double perovskite Ca2FeMoO6: calculated and measured properties

Net moment. Calculations give 0 μB/atom with PBE+U, 0.4 μB/atom with PBE, 0.4 μB/atom with HSE06, 0.4 μB/atom with r2SCAN, 0 μB/atom with r2SCAN+U and 0.4 μB/atom with PBEsol. In the lab it is 0.37 μB (saturation moment per atom, monoclinic double perovskite, ceramic, SQUID magnetometry) and 0.36 μB (saturation moment per atom, B-site ordered monoclinic double perovskite, ceramic, 5 K, SQUID magnetometry).

Volume. Calculations give 11.44 Å³/atom with r2SCAN, 11.68 Å³/atom with r2SCAN+U, 11.43 Å³/atom with HSE06, 10.84 Å³/atom with PET-MAD-S 1.6 (machine-learned potential), 12.07 Å³/atom with PET-OMat-S (machine-learned potential), 11.73 Å³/atom with PBE, 11.28 Å³/atom with PBEsol and 12.07 Å³/atom with PBE+U. In the lab it is 11.52 Å³/atom (diffraction).